According to DFT (PBE), Ti2InCN2 in Cm has a volume of 11.1 Å³ per atom.
According to DFT (PBEsol), In₂AlP₂As in Imm2 has a volume of 24.5 Å³ per atom.
At the GFN1-xTB (tight binding) level, FeB3N4 in P-6m2 (at 1.5 GPa) shows a volume of 9.6 Å³ per atom.
At the DFT (PBE) level, LaMn₉P₄ in I4/mcm shows a volume of 12.3 Å³ per atom.
At the MEAM (force field) level, Co₆Pd in P3̄m1 ((0001) biaxial strain, ε = -0.75%) shows a volume of 11.6 Å³ per atom.
At the WC level, rutile-type ZrO₂ shows a volume of 12.8 Å³ per atom. In the lab, ZrO2 (P21/c) shows a volume of 11.74 Å³/atom (diffraction).
According to PBE+D3(BJ), ordered GaTe₀.₅Se₀.₅ in P3̄m1 (uniaxial [0001] strain of -1.2%) has a volume of 27.0 Å³ per atom.
At the DFT (LDA) level, WMoS₂Te₂ in P6̄m2 (at p = 2 GPa) shows a volume of 19.8 Å³ per atom.
According to DFT (PBE), InGaAl₂O₆ in Cm ((100) biaxial strain, ε = +3%) has a volume of 11.5 Å³ per atom.
At the revPBE+D3(BJ) level, Al₄PN₃ in P4̄3m shows a volume of 12.3 Å³ per atom.
According to PBE+U, Mn₃CdO₆ in Cmmm has a volume of 11.4 Å³ per atom.
According to PET-OMat-S (machine-learned potential), Ti₅C₂N₃ in I4/mmm (uniaxial [001] strain of +1.5%) has a volume of 9.9 Å³ per atom.
At the BLYP level, Pb₃HfTi₂O₉ in Cmmm shows a volume of 13.7 Å³ per atom.
According to PET-OMat-S (machine-learned potential), ZrMo3Si4 in Pmm2 (remark: doubtful: it relaxed to a cell whose proportions differ from the given one's by over 8%) has a volume of 15.9 Å³ per atom.
At the PBE+U level, GdCr6Ge6 in P6/mmm shows a volume of 14.6 Å³ per atom.
According to MACE-MPA-0 (machine-learned potential), MgZn4O5 in Cm (-1.2% biaxial strain in the (100) plane) has a volume of 12.2 Å³ per atom.
According to DFT (LDA), HfTiNb₂C₂N₂ in P3m1 has a volume of 10.5 Å³ per atom.
According to DFT (LDA), ordered AlSe₀.₅S₀.₅ in Pmn2₁ (uniaxial [100] strain of -1.6%) (remark: doubtful: it relaxed to a cell whose proportions differ from the given one's by over 8%) has a volume of 22.9 Å³ per atom.
At the PET-OMat-S (machine-learned potential) level, Fe₃Co₂ in I4/mmm shows a volume of 11.5 Å³ per atom.
According to DFT (PBE), Ta₆AlSb in Pm3̄ has a volume of 18.1 Å³ per atom.
At the PET-MAD-S 1.6 (machine-learned potential) level, ordered CuCl₀.₇₅Br₀.₂₅ in P3m1 (uniaxial [11̄00] strain of +1.2%) shows a volume of 20.0 Å³ per atom.
According to vdW-DF-C09, CuCo₅S₈ in F4̄3m has a volume of 14.4 Å³ per atom.
According to MACE-MPA-0 (machine-learned potential), HfSnS₄ in P4̄m2 has a volume of 22.1 Å³ per atom.
At the DFT (LDA) level, α-Ti in P6₃/mmc ((101̄0) biaxial strain, ε = -2.4%) shows a volume of 15.7 Å³ per atom. Experiment gives unstrained Ti (P63/mmc) a volume of 17.66 Å³/atom (diffraction).
According to rVV10, CdNiCl₄ in C2/m (uniaxial [010] strain of +1.2%) has a volume of 22.6 Å³ per atom.
According to DFT (PBE), MgCdZn3O5 in R3m (+1.5% biaxial strain in the (10-10) plane) has a volume of 13.4 Å³ per atom.
According to DFT (PBEsol), ordered W₀.₇₅Mo₀.₂₅Si₂ in P2/m ((010) biaxial strain, ε = -2.4%) has a volume of 12.8 Å³ per atom.
At the MACE-MPA-0 (machine-learned potential) level, PbSi₂ in C2/m shows a volume of 26.3 Å³ per atom.
According to PET-MAD-S 1.6 (machine-learned potential), Cs₃KAg₂Sb₂ in Pm ((001) biaxial strain, ε = +3%) has a volume of 40.3 Å³ per atom.
At the DFT (r2SCAN) level, Ti4VN5 in R-3m (+2.25% biaxial strain in the (11-20) plane) shows a volume of 9.6 Å³ per atom.
According to DFT (PBE), Zr₂Ti₂VN₅ in R3̄m has a volume of 10.5 Å³ per atom.
According to MACE-MPA-0 (machine-learned potential), Hf₃Sn₃N₈ in R3̄m has a volume of 13.5 Å³ per atom.